Calculated properties

When InGa3PSb3 (Pmm2) is calculated with DFT (r2SCAN), the formation energy is -0.23 eV atom⁻¹.
We ran SCAN+rVV10 on cubic VRu2Zn (Fm-3m) (at p = 10 GPa) and found that its theoretical band gap is 0.00 eV.
We ran MS2 on delafossite CuGaO2 (R-3m) and found that its theoretical band gap is 0.84 eV. Experiment gives CuGaO2 (R-3m) a band gap of 2.55 eV (powder, optical absorption).
When cubic MgZnIn4O8 (F-43m) (uniaxial strain ε = -0.75% along [111]) is calculated with PET-OMAD-S (machine-learned potential), the isotropic average of the lattice thermal conductivity tensor at 300 K is 15.55 W/m-K, the lattice thermal conductivity perpendicular to the c axis at 300 K is 15.76 W/m-K, the c-axis κ_lat at 300 K is 15.12 W/m-K and the directionally averaged lattice thermal conductivity at 300 K without isotope scattering is 15.67 W/m-K.